First-principles data

Formula, Symmetry, System, Theory, Remark, Result, experiment
ordered NbAs0.125P0.875, "Amm2, no. 38", "neutral Nb self-interstitial, pure-element reservoirs, 32-atom supercell", HSE06, doubtful: it includes the strain energy of another functional's geometry, E_form 5.8 eV, -
Ti-Co-Pd compound Ti4Co3Pd, "R-3m, no. 166", "neutral antisite Co on the Pd sublattice, pure-element reservoirs, 32-atom supercell", PBEsol, -, E_form 0.0 eV, -
magnesium lanthanum germanide Mg6La2Ge3, -, "film, in (10-10) orientation,, thickness t ≈ 7 Å (ordered-cell indices), Sn substitution at the outermost Ge sites", PBEsol, -, mean nearest-neighbor separation 2.855 angstrom; thickness between the outermost atoms 5.941 angstrom; substituent–host nearest-neighbor distance in the film 2.767 angstrom, -
yttrium iodide Y2I3, "C2/m, no. 12", "La replacing Y (9-fold site), 1 of 12 replaced", r2SCAN+D3(BJ), -, length of lattice vector a 18.65 angstrom; lattice parameter b 4.099 angstrom; cell length c 10.94 angstrom; mean distance between the dopant and its 9 nearest neighbours 3.541 angstrom; ΔV/V (per-atom volumes) 0.711 %, -
ordered SrHf0.75Zr0.25O3, "P-1, no. 2", "Y replacing Sr (site 2 of 2), 1 of 8 replaced", HSE06, -, calculated largest spacing between adjacent energy levels near the Fermi level 5.730 eV; calculated gap between the highest occupied and lowest unoccupied levels 0.000 eV, -
Sr-Pt-Cu-Ga compound SrPt2CuGa, "I-4m2, no. 119", "Pd replacing Cu, 1 of 5 replaced", r2SCAN, -, length of lattice vector a 4.203 angstrom; cell length c 11.03 angstrom; mean distance between the dopant and its 4 nearest neighbours 2.660 angstrom; ΔV/V (per-atom volumes) 0.618 %, -
Ga2SiS, "I-42d, no. 122", "In replacing Ga, 1 of 20 replaced", PET-OMat-S (machine-learned potential), -, substitution energy 0.3 eV, -
Mo-Cr compound MoCr, "Cmmm, no. 65", "(0 1 0) facet, 8.5 Å slab", TASK, -, DOS near E_F (about ±0.2 eV) 0.884 states/eV per atom, -
In3PAs2, "P21, no. 4", -, DD-RSH-CAM, -, calculated largest spacing between adjacent energy levels near the Fermi level 0.717 eV; calculated gap between the highest occupied and lowest unoccupied levels 0.717 eV, "In3PAs2 (alloy, F-43m): band gap = 0.7 eV (0 K, transmission edge and photoluminescence)"
niobium nickel silicide Nb2Ni3Si, "R-3m, no. 166", "neutral antisite Si on the Ni sublattice, 24 atoms/cell", AM05, -, DOS near E_F (about ±0.4 eV) 1.069 states/eV per atom, -
Li2TlAsS4, "I-42m, no. 121", "(1 0 0) facet, 13.2 Å slab", TM, -, valence band maximum below the vacuum level 6.0 eV, -
indium gallium phosphide InGa2P3, "P2, no. 3", "neutral Ga vacancy defect (site 2 of 3), pure-element reservoirs, 24-atom supercell", HSE06, doubtful: it includes the strain energy of another functional's geometry, E_form 5.1 eV, -
Pd-Ni compound Pd4Ni5, "I4/mmm, no. 139", -, MEAM (force field), without LO-TO splitting, highest phonon wavenumber at q = 0 (without LO–TO splitting) 238 cm^-1, -
Y-Pt-Pd compound YPt2Pd3, "C2/m, no. 12", "Zn replacing Pt (next to 6 Pd and 6 Pt), 1 of 12 replaced", r2SCAN, -, length of lattice vector a 9.824 angstrom; lattice parameter b 5.672 angstrom; cell length c 7.799 angstrom; mean distance between the dopant and its 12 nearest neighbours 2.844 angstrom; ΔV/V (per-atom volumes) 0.033 %, -
ordered Zr0.5Ti0.5Zn2, "F-43m, no. 216", "In replacing Zn, 1 of 16 replaced", PBEsol, -, DOS near E_F (about ±0.4 eV) 0.747 states/eV per atom; spin polarisation of the electronic states near the Fermi level -17.95 %; total spin moment m_s of the cell 7.214 Bohr magnetons; maximum local spin moment 1.184 Bohr magnetons, -
Ba3Al2GeSi, -, "(100) film, about 11 Å thick (on the ordered crystal's own axes), with Mg for the outermost Al", HSE06, -, workfunction 3.0 eV, -
zirconium vanadium copper germanide ZrVCu2Ge4, "P4mm, no. 99", -, HSE06, -, DOS near E_F (about ±0.4 eV) 0.209 states/eV per atom, -
Y-Pt-Cu-Ga compound Y2Pt3CuGa4, "C222, no. 21", "Sc replacing Y, 1 of 6 replaced", HSE06, "doubtful: the cells may differ in a second way, such as a distortion that only some of them made, so their differences needn't come from the stated change", DOS near E_F (about ±0.4 eV) 0.396 states/eV per atom, -
chalcopyrite CdSiP2, -, "Bi replacing Cd, 1 of 10 replaced", r2SCAN, -, substitution energy 2.5 eV, -
Co-Pt-Pd compound Co2PtPd, "P4/mmm, no. 123", "(1 1 0) facet, 5.6 Å slab", PBEsol, -, workfunction 5.1 eV, -
Pt2AgTe3, P-3m1, -, PBEsol, -, lowest ω_opt(Γ) (< 0 if imaginary) 51.00 cm^-1, -
Ta-Co-Ni compound TaCo2Ni, "P4/mmm, no. 123", "neutral antisite Co on the Ni sublattice, pure-element reservoirs, 32-atom supercell", r2SCAN+rVV10, doubtful: it includes the strain energy of another functional's geometry, E_form 0.2 eV, -
InGa4AlSb6, P2, "neutral In-on-Ga antisite (site 2 of 2), 24-atom cell", HSE06, -, calculated largest spacing between adjacent energy levels near the Fermi level 0.826 eV; calculated gap between the highest occupied and lowest unoccupied levels 0.826 eV, -
V2ZnN, P63/mmc, "neutral V vacancy, 32-atom cell", r2SCAN, -, DOS near E_F (about ±0.4 eV) 0.634 states/eV per atom, -
ordered CoGa0.8Al0.2, "P4/mmm, no. 123", "(1 1 0) facet, 4.0 Å slab", PBEsol, -, mean nearest-neighbor separation 2.471 angstrom; distance between the top and bottom atomic planes of the slab 2.521 angstrom; shortest interatomic distance d_min 2.441 angstrom, -
orthorhombic EuF3, -, "(0 1 0) facet, 10.5 Å slab", PBEsol, -, workfunction 7.7 eV, -
KNaLaNbO5, P4/nmm, "Ru substituting for Nb, 1 in 4", r2SCAN, -, total spin moment m_s of the cell 3 Bohr magnetons, -
Cd3Zn3S2Se4, Pm, "neutral Zn vacancy (site 2 of 3), 24-atom cell, from the pure elements", HSE06, doubtful: it includes the strain energy of another functional's geometry, E_form 4.6 eV, -
Ti2FeIr2PdAl2, "P-4m2, no. 115", -, LDA, -, DOS near E_F (about ±0.4 eV) 0.560 states/eV per atom; spin polarisation of the electronic states near the Fermi level 25.39 %; maximum local spin moment 0.740 Bohr magnetons, -
Y2SbTe, P4/mmm, "(110) surface, 15.3 Å film", PET-OMAD-S (machine-learned potential), -, surface formation energy 0.5 J/m2, -
Pt7Ag5, Pmm2, "Zn substituting for Pt (site 1 of 5), 1 in 21", r2SCAN, -, length of lattice vector a 2.773 angstrom; lattice parameter b 8.438 angstrom; cell length c 8.160 angstrom; mean distance between the dopant and its 12 nearest neighbours 2.820 angstrom; ΔV/V (per-atom volumes) -0.232 %, -
Ti-Mn-Ru compound Ti5Mn4Ru, "P4/mmm, no. 123", -, PET-OMat-S (machine-learned potential), -, V/N 14 Å^3/atom, -